Simulation summary

Ba1 F4 Mg1 [#36] | HSEsol | volume 14.2 Å³/atom [experiment: volume 14.44 Å³/atom (100 K, diffraction)]
Bi4Ge3O12 [I-43d] | GGA-PBE | volume 16.1 Å³/atom [experiment: volume 15.34 Å³/atom (diffraction)]
Dy1 Fe1 O3 [#62] | r²SCAN | volume 11.2 Å³/atom [experiment: volume 11.31 Å³/atom (293 K, diffraction)]
scheelite-type NaIO4 [I41/a] | PBE0 | volume 14.4 Å³/atom [experiment: volume 14.18 Å³/atom (diffraction)]
Ba8 S15 Sn4 [#29] | DFT-LDA | volume 27.0 Å³/atom
LaAgSb2 [P4/nmm] | r²SCAN | volume 26.9 Å³/atom
F2 S3 Sn1 Sr2 [#62] | AM05 | volume 20.8 Å³/atom [experiment: volume 20.79 Å³/atom (diffraction)]
Al1 F6 Na3 [#14] | PBE0 | volume 11.8 Å³/atom [experiment: volume 11.79 Å³/atom (295 K, diffraction)]
rocksalt NaBr | r2SCAN+rVV10 | volume 25.6 Å³/atom [experiment: volume 26.64 Å³/atom (diffraction)]
Eu1 Ge3 Ir1 [#107] | optB88-vdW | volume 20.2 Å³/atom
orthorhombic YFeO3 [#62] | revPBE+D3 | volume 11.3 Å³/atom [experiment: volume 11.19 Å³/atom (diffraction)]
GdScO3 [Pnma] | r²SCAN | volume 12.5 Å³/atom [experiment: volume 12.47 Å³/atom (diffraction)]